{"formula": "Rh4NiAu", "sg": "P4/mmm", "xc": "DFT (LDA)", "remark": "without LO-TO splitting", "ω_max(Γ) [cm^-1]": 255}
{"formula": "Ca3ZnSn2", "sg": "P4/mmm", "xc": "hybrid DFT (HSE06)", "remark": "without LO-TO splitting", "ω_max(Γ) [cm^-1]": 186}
{"formula": "Hg₂Zn₄S₅Se", "sg": "R3m", "case": "-1% biaxial strain in the (0001) plane", "xc": "hybrid DFT (HSE06)", "remark": "without LO-TO splitting", "ω_max(Γ) [cm^-1]": 338}
{"formula": "SrCaO2", "sg": "I41/amd", "xc": "SOGGA11", "remark": "without LO-TO splitting", "ω_max(Γ) [cm^-1]": 335}
{"formula": "HfAgGa", "sg": "P-6m2", "xc": "hybrid DFT (HSE06)", "remark": "without LO-TO splitting", "ω_max(Γ) [cm^-1]": 215}
{"formula": "Ni₃In₂Se₂ shandite", "xc": "hybrid DFT (HSE06)", "remark": "without LO-TO splitting", "ω_max(Γ) [cm^-1]": 344}
{"formula": "La3Y3InGa2Ge3", "sg": "C2", "xc": "PET-OMat-S (machine-learned potential)", "remark": "without LO-TO splitting", "ω_max(Γ) [cm^-1]": 183}
{"formula": "dihafnium sulfide", "sg": "P6₃/mmc", "case": "-0.75% biaxial strain in the (0001) plane", "xc": "DFT (r2SCAN)", "remark": "without LO-TO splitting", "ω_max(Γ) [cm^-1]": 319}
{"formula": "TiIrSi₂", "sg": "Pmn2₁", "xc": "PET-OMat-S (machine-learned potential)", "remark": "without LO-TO splitting", "ω_max(Γ) [cm^-1]": 386}
{"formula": "Ta₂NbWRu₂", "sg": "Cmmm", "case": "+3% uniaxial strain along [001]", "xc": "DFT (r2SCAN)", "remark": "without LO-TO splitting", "ω_max(Γ) [cm^-1]": 238}
{"formula": "BiGaSeO₆", "sg": "P312", "case": "on the lattice of BiGaTeO6", "xc": "r2SCAN+D3(BJ)", "remark": "without LO-TO splitting", "ω_max(Γ) [cm^-1]": 658}
{"formula": "W₂MoS₅Se", "sg": "Cm", "xc": "rVV10", "remark": "without LO-TO splitting", "ω_max(Γ) [cm^-1]": 415}
{"formula": "Pb₂CdSe₂Te", "sg": "P3m1", "xc": "hybrid DFT (HSE06)", "remark": "without LO-TO splitting", "ω_max(Γ) [cm^-1]": 149}
{"formula": "rutile (titanium dioxide)", "lab value": "highest zone-centre phonon = 826 cm⁻¹ (rutile, Raman)", "xc": "DFT-PBEsol", "remark": "without LO-TO splitting", "ω_max(Γ) [cm^-1]": 794}
{"formula": "MgScZn", "sg": "P-62m", "xc": "DFT-PBEsol", "remark": "without LO-TO splitting", "ω_max(Γ) [cm^-1]": 283}
{"formula": "PbCd2SeTe2", "sg": "Cm", "case": "+0.75% uniaxial strain along [010]", "xc": "DFT-PBEsol", "remark": "without LO-TO splitting", "ω_max(Γ) [cm^-1]": 180}
{"formula": "AgAu₂PSe₄", "sg": "I222", "case": "at 1.5 GPa", "xc": "PET-OMat-S (machine-learned potential)", "remark": "without LO-TO splitting", "ω_max(Γ) [cm^-1]": 405}
{"formula": "OsOBr₂", "sg": "Immm", "case": "on the lattice of OsOCl2", "xc": "rVV10", "remark": "without LO-TO splitting", "ω_max(Γ) [cm^-1]": 824}
{"formula": "HfRuIrAl", "sg": "F4̄3m", "case": "on the lattice of TiRuIrAl", "xc": "DFT (r2SCAN)", "remark": "without LO-TO splitting", "ω_max(Γ) [cm^-1]": 337}
{"formula": "Pt₃CuAl₂", "sg": "P3m1", "case": "+2.4% biaxial strain in the (0001) plane", "xc": "EAM (force field)", "remark": "doubtful: it relaxed to a cell whose proportions differ from the given one's by over 8%; without LO-TO splitting", "ω_max(Γ) [cm^-1]": 273}
{"formula": "YPt₂Al₃", "sg": "P6/mmm", "xc": "DFT (r2SCAN)", "remark": "without LO-TO splitting", "ω_max(Γ) [cm^-1]": 467}
{"formula": "Cd4S3Se", "sg": "I4/mmm", "case": "+1% uniaxial strain along [100]", "xc": "DFT-PBEsol", "remark": "without LO-TO splitting", "ω_max(Γ) [cm^-1]": 249}
{"formula": "NiPdAgIn", "sg": "Pmmm", "xc": "MACE-MPA-0 (machine-learned potential)", "remark": "without LO-TO splitting", "ω_max(Γ) [cm^-1]": 180}
{"formula": "rubidium niobate", "sg": "P4mm", "case": "on the lattice of KNbO3", "xc": "DFT (r2SCAN)", "remark": "without LO-TO splitting", "ω_max(Γ) [cm^-1]": 609}
{"formula": "NaMoCl₆", "sg": "R3̄", "case": "+3% uniaxial strain along [0001], other dimensions held", "xc": "DFT-PBEsol", "remark": "without LO-TO splitting", "ω_max(Γ) [cm^-1]": 358}
{"formula": "AsPO₄", "sg": "Cmcm", "xc": "MACE-MPA-0 (machine-learned potential)", "remark": "doubtful: it relaxed to a cell whose proportions differ from the given one's by over 8%; without LO-TO splitting", "ω_max(Γ) [cm^-1]": 1014}
{"formula": "ordered Rb₀.₅K₂.₅P", "sg": "P3m1", "case": "+1.5% biaxial strain in the (0001) plane", "xc": "PET-OMat-S+D3(BJ) (machine-learned potential)", "remark": "without LO-TO splitting", "ω_max(Γ) [cm^-1]": 174}
{"formula": "SnGeBi₂Te₅", "sg": "R3m", "case": "+0.8% uniaxial strain along [1-100]", "xc": "r2SCAN+rVV10", "remark": "without LO-TO splitting", "ω_max(Γ) [cm^-1]": 174}
{"formula": "ordered Sc₀.₅In₀.₅N", "sg": "R3̄m", "xc": "DFT-PBEsol", "remark": "without LO-TO splitting", "ω_max(Γ) [cm^-1]": 582}
{"formula": "cadmium peroxide", "sg": "Pa3̄", "case": "on the lattice of ZnO2", "xc": "hybrid DFT (HSE06)", "remark": "without LO-TO splitting", "ω_max(Γ) [cm^-1]": 1132}
{"formula": "PbZn4Te2Se3", "sg": "Cm", "case": "on the lattice of PbCd4Te2Se3", "xc": "DFT-PBEsol", "remark": "without LO-TO splitting", "ω_max(Γ) [cm^-1]": 185}
{"formula": "Ta₂MoN₃", "sg": "R32", "case": "-1% uniaxial strain along [0001]", "xc": "DFT-PBEsol", "remark": "without LO-TO splitting", "ω_max(Γ) [cm^-1]": 581}